Calculated properties

formula & symmetry & system & experiment & functional & remark & result \\
\hline
Sc$_{2}$CO & R$\bar{3}$m & (10$\bar{1}$7) face & - & r²SCAN+rVV10 & - & specific surface energy 1.81 J/m^2 \\
KAgBi$_{2}$O$_{4}$ & C2 & - & - & G₀W₀@r²SCAN & - & one-shot GW band gap 2.40 eV \\
Zn$_{2}$GeS$_{4}$ & I$\bar{4}$ & - & - & HSE06 & - & theoretical direct gap E$_{g}$^dir 3.11 eV; density ρ 3.75 g/cm³; formation energy with respect to competing phases 32 meV/atom \\
BiScSe & Pnma & neutral Se monovacancy (VSe), Se-rich & - & r2SCAN & - & formation enthalpy 4.43 eV \\
Sc$_{2}$BiTe & Pbcm & - & - & PBEsol & - & atomic volume 25.8 Å^3/atom \\
Ti$_{3}$GeN & Cmcm & - & - & r2SCAN & - & heat of formation -1.26 eV atom⁻¹ \\
MnZr2N3 & C2/m & - & - & r2SCAN & - & atomic volume 11.8 Å^3/atom \\
ScAl2B6 & P6/mmm & - & - & r2SCAN & - & heat of formation -0.34 eV atom⁻¹ \\
Li2NiO2 & Immm & - & volume = 9.39 Å³/atom (diffraction) & r2SCAN & - & atomic volume 9.2 Å^3/atom \\
Ga$_{2}$S$_{3}$ & R$\bar{3}$m & - & - & r²SCAN+rVV10 & - & work function difference ΔΦ between the two faces of a free-standing layer 0.00 eV \\
HoClF$_{2}$ & P4$_{2}$/mnm & - & - & r²SCAN+rVV10 & - & density ρ 4.84 g/cm³; formation energy with respect to competing phases 94 meV/atom \\
calcium ferrite-type SrIn$_{2}$O$_{4}$ & - & gap: HSE06, wavelength: 589, thickness: 500 & - & r²SCAN with independent particles and HSE06's gap, at 589 nm & - & sub-direct-gap refractive index n(589 nm) 2.02; birefringence at 589 nm (if below the direct band gap) 0.032 \\
Mg$_{6}$Cu$_{2}$In & Immm & (011) face & - & LDA & - & specific surface energy 0.93 J/m^2 \\
Ca$_{2}$Ni$_{6}$As$_{5}$ & C2/m & - & - & r2SCAN & - & rigidity modulus 22 GPa; Young modulus 61 GPa \\
CaMg$_{28}$FeCr$_{2}$O$_{32}$ & Fmmm & - & - & HSE06 & - & magnetization M 0.06 Bohr magnetons per atom \\
RuCd$_{3}$Zn$_{4}$Sn$_{8}$Sb$_{16}$ & I$\bar{4}$ & - & - & r²SCAN+rVV10 & - & magnetization M 0.00 Bohr magnetons per atom \\
ZrSnO$_{4}$ & Cmmm & - & - & a search for hops corrected in HSE06 (with a learned potential, which alone relaxed some or all structures) & here with no correction for the supercell's size & E$_{m}$(V_O) for 3D percolation (HSE06) 1.47 eV \\
CsTl$_{4}$Bi$_{2}$ & Pnnm & (100) face & - & r2SCAN & on (100), next to Bi, Cs and Tl & H$_{2}$ dissociation barrier starting from the gas-phase molecule at the r2SCAN level 1.168 eV; transition-state (TS) energy for H$_{2}$ splitting at the r2SCAN level 1.17 eV \\
CaCu$_{4}$Al$_{8}$ & I4/mmm & - & - & r²SCAN+rVV10 & - & area fraction of {001} facets in the Wulff shape 1.1 % \\
Cu3Al & Pmmn & (021) surface & - & r2SCAN & - & specific surface energy 1.48 J/m^2 \\
Cu4SiP8 & I41/a & (100) surface & - & r²SCAN+rVV10 & - & specific surface energy 1.02 J/m^2 \\
CdZnSn$_{2}$As$_{4}$ & I$\bar{4}$ & (102) face & - & r²SCAN+rVV10 & - & depth of the conduction band minimum below the vacuum level in semilocal DFT 4.73 eV; ionisation potential from a semi-local functional 5.02 eV \\
(XeF$_{2}$)$_{8}$(PF$_{5}$)(IF$_{5}$)$_{7}$ & I4 & - & - & r²SCAN+rVV10 & - & magnetization M 0.00 Bohr magnetons per atom \\
Sc$_{6}$In$_{2}$O & P$\bar{3}$m1 & - & - & r²SCAN+rVV10 & - & atomic volume 19.9 Å^3/atom \\